DFT results

The (10-10) surface of 4H-carborundum [P6<sub>3</sub>mc] (10.7 Å film with H-terminated surfaces) was studied in PBE+D3(BJ), where its ionization energy equals 4.87 eV. Within GGA-PBEsol, the (010) surface of orthorhombic distrontium silicide (10.3 Å thick) is found to have an ionization energy of 2.62 eV. Within PBE0@PBE, the (10-10) surface of hexagonal KMgSb [P6<sub>3</sub>mc] (8.3 Å thick) is found to have an ionization energy of 3.32 eV. Within GGA-PBEsol, the (100) surface of orthorhombic Al<sub>3</sub>PSb<sub>2</sub> [Imm2] (6.3 Å thick) is found to have an ionization energy of 5.19 eV. The (010) surface of monoclinic lanthanum yttriate (LaYO<sub>3</sub>) [P2<sub>1</sub>/m] (5.6 Å thick) was studied in r2SCAN meta-GGA, where its ionization energy equals 3.96 eV. The (001) surface of low cristobalite (silicon(IV) oxide) (8.9 Å thick) was studied in GGA-PBE, where its ionization energy equals 8.10 eV. Experimentally, SiO2 (amorphous) has an ionisation energy of 9.4 eV. The (001) surface of InSe [Pnnm] (10.3 Å film) was studied in LAK, where its ionization energy equals 5.54 eV. The (100) surface of rutile tin(IV) oxide (9.5 Å thick) was studied in revPBE, where its ionization energy equals 7.73 eV. When SnO2 (P42/mnm) is measured, the ionisation energy is 7.9 eV (valence band maximum relative to vacuum). Within rSCAN, a nanosheet of 3R-molybdenum(IV) sulfide (2-layer-thick film) (remark: doubtful) is found to have an ionization energy of 5.57 eV. As measured, MoS2 (2H monolayer, P63/mmc) has an ionisation energy of 6.02 eV (monolayer, UPS). A nanosheet of orthorhombic germanium(II) selenide (3-layer-thick film) was studied in HSE06@PBE, where its ionization energy equals 4.77 eV. When GeSe (orthorhombic (GeS-type, Pnma)) is measured, the ionisation energy is 5.47 eV (photoemission). Within PBE+D3(BJ), the (11-20) surface of rhombohedral CdZnO<sub>2</sub> [R3m] (5.0 Å thick) is found to have an ionization energy of 5.48 eV. Within DFT-LDA, the (11-20) surface of HfSiC2 [R3m] (8.2 Å film) is found to have an ionization energy of 3.84 eV. Within GGA-PBEsol, the (001) surface of YCrO3 [Pnma] (10.4 Å film) (remark: not the ground state) is found to have an ionization energy of 3.84 eV. The (11-20) surface of trigonal GeSi<sub>5</sub> [P3m1] (5.9 Å film with H-terminated surfaces) was studied in WC, where its ionization energy equals 4.77 eV. Within r2SCAN meta-GGA, the (11-20) surface of trigonal GaAl<sub>2</sub>Sb<sub>3</sub> [P3m1] (4.3 Å thick) is found to have an ionization energy of 5.26 eV. The (001) surface of scheelite-type strontium molybdate(VI) [I4<sub>1</sub>/a] (12.2 Å thick) was studied in HSE06@PBE, where its ionization energy equals 8.39 eV. Within DFT-LDA, a nanosheet of rhombohedral TiSn<sub>2</sub>S<sub>3</sub>Se<sub>3</sub> [R3] (1-layer slab) (remark: doubtful) is found to have an ionization energy of 6.18 eV. Within GGA-PBEsol, the (11-20) surface of rhombohedral ScGaN<sub>2</sub> [R-3m] (7.8 Å thick) is found to have an ionization energy of 3.98 eV. The (0001) surface of rhombohedral aluminium sulphide (Al<sub>2</sub>S<sub>3</sub>) [R-3c] (10.9 Å thick) was studied in GGA-PBEsol, where its ionization energy equals 6.99 eV. Within GGA-PBE, a nanosheet of Hf<sub>3</sub>S<sub>3</sub>TeSe<sub>2</sub> is found to have an ionization energy of 5.41 eV. The (001) surface of monoclinic InGaAlN<sub>3</sub> [P2<sub>1</sub>] (9.8 Å thick) was studied in PBEsol+D3(BJ), where its ionization energy equals 6.11 eV. Within GGA-PBE, the (11-20) surface of CdAs2O6 [P-31m] (7.3 Å film) is found to have an ionization energy of 7.61 eV. A (11-20) surface slab of ScInN<sub>2</sub> (approximately 7 Å thick, with Al on the outermost Sc sites) was studied in RPBE, where its ionization energy equals 5.43 eV. The (11-20) surface of rhombohedral PbCdSeTe [R3m] (6.5 Å thick) was studied in GGA-PBE, where its ionization energy equals 4.96 eV.